Calculated properties

- CrB-type YSi [Cmcm], +1.5% biaxial strain in the (100) plane: MACE-MPA-0 (machine-learned potential) cell volume per atom 22 Å3/atom
- In2Ga5N7 [#160]: HSE06 cell volume per atom 13 Å3/atom
- Re3Se4Te2 [#164]: vdW-DF2 cell volume per atom 26 Å3/atom
- SrPbF6 [#148]: PBEsol cell volume per atom 14 Å3/atom [experimental value: SrPbF6 (P42/mmc): volume 15.20 Å³/atom (diffraction)]
- Zn4SSe3 [#121], +2% uniaxial strain along [001]: LDA cell volume per atom 22 Å3/atom
- Ca2LaTaO6 [#148], at 10 GPa: MACE-MPA-0 (machine-learned potential) cell volume per atom 14 Å3/atom
- Fr2LuAgBr6 [#225]: r2SCAN cell volume per atom 35 Å3/atom
- Ga4AlN5 [#44]: PBEsol cell volume per atom 11 Å3/atom
- YAg2 [I4/mmm]: rVV10 cell volume per atom 22 Å3/atom
- W2Mo2SeS7 [#1]: r2SCAN+D3(BJ) cell volume per atom 18 Å3/atom
- Rh7Co [#225]: MACE-MPA-0 (machine-learned potential) (remark: not the ground state) cell volume per atom 14 Å3/atom
- IrAgCu2Al4 [#35]: PET-OMat-S (machine-learned potential) cell volume per atom 14 Å3/atom